{"formula": "Ba₂PtIrSb₂", "sg": "P6̄m2", "xc": "MACE-MPA-0 (machine-learned potential)", "remark": "without LO-TO splitting", "highest zone-center phonon frequency [cm-1]": 158}
{"formula": "In₆Te₂Se₃S", "sg": "P3m1", "xc": "r²SCAN+D3(BJ)", "elastic constant C13 [GPa]": 11.57, "elastic constant C33 [GPa]": 29.67, "elastic constant C44 [GPa]": 9.41, "Poisson's ratio (Hill average)": 0.259}
{"formula": "Ta₅W₄Ni", "sg": "P4/mmm", "xc": "PBEsol", "remark": "without LO-TO splitting", "highest zone-center phonon frequency [cm-1]": 200}
{"formula": "Be₂Sn₂P₃Bi", "sg": "C2", "xc": "r2SCAN", "formation energy [eV/atom]": -0.1}
{"formula": "C₂Cl₄N₃P", "sg": "Cmcm", "case": "at 8 GPa", "xc": "LDA", "remark": "without LO-TO splitting", "highest zone-center phonon frequency [cm-1]": 1603}
{"formula": "Cu3Au-type Pt₃In", "case": "-0.8% uniaxial strain along [110]", "xc": "LDA", "volume [Å³/atom]": 16, "measured": "unstrained Pt3In (Pm-3m): volume = 15.86 Å³/atom (diffraction)"}
{"formula": "Ni₂AuSn", "sg": "F4̄3m", "xc": "LDA", "volume [Å³/atom]": 14}
{"formula": "Co7Ag", "sg": "Fmm2", "xc": "MACE-MPA-0 (machine-learned potential)", "lowest optical phonon at the zone centre (negative if imaginary) [cm⁻¹]": 87.42}
{"formula": "C₁₀H₁₀O₄S₂", "sg": "P1̄", "case": "at 2 GPa", "xc": "DD-r²SCANH", "calculated band gap [eV]": 5.0}
{"formula": "Ti₄Co₃IrBi₄", "sg": "P4̄3m", "xc": "PET-OMat-S (machine-learned potential)", "lowest optical phonon at the zone centre (negative if imaginary) [cm⁻¹]": 55.36}
{"formula": "ordered Zr₀.₅Ti₀.₅O₂", "sg": "P4̄2₁m", "xc": "PET-OMat-S (machine-learned potential)", "volume [Å³/atom]": 12}
{"formula": "AgCuHgGeS₄", "sg": "Ama2", "xc": "r2SCAN", "formation energy [eV/atom]": -0.2}
{"formula": "CaZrSeO₆", "sg": "P312", "case": "+1.6% biaxial strain in the (11-20) plane", "xc": "HSE06", "lattice constant a [Å]": 5.247, "lattice constant c [Å]": 5.038, "density [g/cm³]": 4.293, "mean distance to the nearest neighbour [Å]": 1.900, "shortest distance from O to its first shell of neighbours [Å]": 1.792, "longest distance from O to its first shell of neighbours [Å]": 1.804}
{"formula": "SrPbTe₂", "sg": "P4/mmm", "xc": "QSGW", "calculated band gap [eV]": 1.8}
{"formula": "ordered Sn₀.₅Ge₀.₅Se₀.₂₅Te₀.₇₅", "sg": "Cmmm", "xc": "PET-OMAD-S (machine-learned potential)", "formation energy [eV/atom]": -0.2}
{"formula": "SrPdCl₆", "sg": "R3̄", "xc": "DD-PBE0", "calculated smallest direct gap [eV]": 3.160}
{"formula": "Sn₂Te₂Se", "sg": "Cmc2₁", "case": "-2.25% uniaxial strain along [100]", "xc": "PBEsol", "calculated band gap [eV]": 0.0}
{"formula": "ScPt₅Sb", "sg": "P4/mmm", "case": "at 1.5 GPa", "xc": "HSE06", "volume [Å³/atom]": 17}
{"formula": "LuScCu₂O₂Se₂", "sg": "P4mm", "case": "-4.5% uniaxial strain along [110]", "xc": "PBEsol", "mean electron effective mass [m_e]": 1.02}
{"formula": "CuAl₂S₃I", "sg": "Cm", "case": "+3% uniaxial strain along [100]", "xc": "HSE06", "calculated band gap [eV]": 2.7}
{"formula": "W₂TiSe₄Te₂", "sg": "P3m1", "xc": "HSE06", "remark": "doubtful: it includes the strain energy of another functional's geometry", "formation energy [eV/atom]": -0.6}
{"formula": "RhGa₂", "sg": "Fm3̄m", "xc": "LDA", "bulk modulus [GPa]": 138}
{"formula": "CrPSiO", "sg": "Pmc2₁", "case": "spins 90° spiral", "xc": "AM05", "net magnetic moment [μB/atom]": 0.0}
{"formula": "VPt₃Zn₂", "sg": "P4/mmm", "case": "+1.6% biaxial strain in the (001) plane", "xc": "PBEsol+DMFT", "calculated band gap [eV]": 0.0}